First-principles data

Within revPBE, GaAl3Sb4 (Amm2) (remark: doubtful: it includes the strain energy of another functional's geometry) is found to have a ΔH_f of -0.2 eV atom⁻¹.
The (11-20) surface of Ti2CO (R-3m) (9.0 Å film) was studied in PBE (remark: doubtful: it includes the strain energy of another functional's geometry), where its γ_surf equals 2.5 J m-2.
NbW2Mo (No. 35) was studied in PBEsol, where its unit cell dimension a equals 3.171 angstrom, its length of lattice vector b equals 4.494 angstrom, its unit cell dimension c equals 8.980 angstrom, its mass per unit volume equals 14.45 g/cm³, its average nearest-neighbor distance equals 2.717 angstrom and its minimum distance between any two atoms equals 2.702 angstrom.
Within PBEsol, a neutral In vacancy (VIn) in InAlO3 (No. 155) (40-atom cell, from the pure elements) is found to have a defect formation enthalpy ΔH_f of 7.3 eV.
Within PBEsol, the (010) face of CoFe (No. 11) (11.8 Å film) is found to have a workfunction of 5.0 eV.
Within PBE0@PBE, the (0001) face of ordered Si0.5Ge0.5 (No. 166) (6.5 Å film, hydrogen-capped) is found to have a calculated band gap of 2.7 eV. When Si0.5Ge0.5 (alloy, amorphous) is measured, the optical gap is 1.45 eV (film, hydrogenated a-Si,Ge:H, about 50 at.% Ge, glow discharge, Tauc plot).
A substitutional F impurity at the O site (FO) (site 1 of 3) in ScLuAl2O6 (No. 164) (1 in 18) was studied in r2SCAN+rVV10, where its net spin magnetic moment per cell equals 0.938 μB and its largest single-site spin moment (m_max) equals 0.164 μB.
Within PBE, the (001) face of orthorhombic lead difluoride (15.7 Å film) is found to have a γ_surf of 0.2 J m-2.
InVSe4 (No. 10) was studied in PBE, where its magnetization M equals 0.1 μB/atom.
A (110) film of AgSc (about 7 Å thick, with La for the outermost Sc) was studied in PBE, where its workfunction equals 2.7 eV.
Within RPBE, Cu3Au-type PdAu3 is found to have a DOS within ~0.4 eV of E_F of 0.366 states/eV per atom.
Within rSCAN, a (010)-oriented film of cobalt monoboride (about 11 Å thick) is found to have a workfunction of 5.2 eV.
Sb2STe2 (No. 160) was studied in MACE-MPA-0+D3(BJ) (machine-learned potential), where its isotropic shear modulus μ (Hill approximation) equals 19.16 GPa, its aggregate Young's modulus Y (VRH) equals 50.62 GPa, its elastic tensor component C11 equals 75.56 GPa, its elastic tensor component C12 equals 32.16 GPa, its elastic tensor component C13 equals 37.18 GPa and its elastic tensor component C33 equals 61.30 GPa.
Within RPBE, ordered Sc0.6Al0.4N (No. 166) is found to have a calculated largest energy gap near the Fermi level of 0.547 eV and a calculated E_LUMO − E_HOMO of 0.547 eV.
Within MACE-MPA-0 (machine-learned potential), titanium orthosilicate (No. 12) is found to have an atomic volume of 10 A^3/atom.
A neutral Mg vacancy (VMg) in hexagonal cesium magnesium trichloride (30-atom cell) was studied in PBE+D3(BJ) (remark: doubtful: the moment doesn't fit the electron count, so bands are partly filled on this k-mesh), where its calculated largest energy gap near the Fermi level equals 5.204 eV and its calculated E_LUMO − E_HOMO equals 0.000 eV. Experiment gives undoped CsMgCl3 (P63/mmc) a band gap of 8.5 eV.
Within PBE, the (0001) face of ecandrewsite (zinc metatitanate) (14.1 Å film) is found to have a γ_surf of 0.5 J m-2.
A nanosheet of α-molybdenum trichloride (1 layer) was studied in HSE06@PBE, where its largest single-site spin moment (m_max) equals 0.779 μB.
A (100) film of CaPd2As2 (about 9 Å thick (on the ordered crystal's own axes)) was studied in PBEsol, where its workfunction equals 4.2 eV.
The (010) surface of TiTaW2 (Cmm2) (6.9 Å film) was studied in PBE, where its DOS within ~0.2 eV of E_F equals 1.326 states/eV per atom.
Within r²SCAN, a neutral O interstitial in Al2PAs (P-4m2) (32-atom cell, from the pure elements) (remark: doubtful: it includes the strain energy of another functional's geometry) is found to have a defect formation enthalpy ΔH_f of -2.0 eV.
Within PBEsol, GaNO4 (No. 82) is found to have a unit cell dimension a of 4.535 angstrom, a unit cell dimension c of 6.460 angstrom, a mass per unit volume of 3.693 g/cm³, an average nearest-neighbor distance of 1.460 angstrom and a minimum distance between any two atoms of 1.378 angstrom.
Within PET-MAD-S 1.6 (machine-learned potential), the (110) face of HfCd (No. 129) (8.6 Å film) is found to have a γ_surf of 1.6 J m-2.
A neutral Te-on-Bi antisite (site 1 of 3) in GeBi3SbTe7 (P3m1) (36-atom cell, from the pure elements) was studied in rev-vdW-DF2, where its defect formation enthalpy ΔH_f equals 1.2 eV.
Within PBEsol, ordered Na0.75Li0.25H (No. 221) is found to have a CBM effective mass of 0.63 mₑ.
A neutral Nb vacancy (VNb) in full-Heusler NbFe2Al (No. 225) (32-atom cell, from the pure elements) was studied in SevenNet-0 (machine-learned potential), where its defect formation enthalpy ΔH_f equals 3.8 eV.
ordered TiCoSb0.25As0.75 (No. 215) was studied in MACE-MPA-0+D3(BJ) (machine-learned potential), where its ΔH_f equals -0.8 eV atom⁻¹.
Within SevenNet-l3i5 (machine-learned potential), La3Al2GaO9 (No. 164) is found to have a bulk modulus K of 189 GPa.
Within PET-OMat-S (machine-learned potential), a neutral Ta interstitial in Ta2Se5 (Pbam) (28-atom cell, Se-rich) is found to have a defect formation enthalpy ΔH_f of 2.9 eV.
A substitutional Sn impurity at the Ga site (SnGa) in ScGaAl2O6 (No. 146) (1 in 4) was studied in LDA (remark: doubtful), where its energy of substitution equals 3.0 eV.
The (010) surface of orthorhombic ZnSiN2 (Pna21) (9.5 Å film) was studied in MACE-MPA-0+D3(BJ) (machine-learned potential), where its γ_surf equals 2.5 J m-2.
ordered ZnIn0.5Ga1.5Te4 (No. 5) was studied in PBEsol, where its ΔH_f equals -0.3 eV atom⁻¹.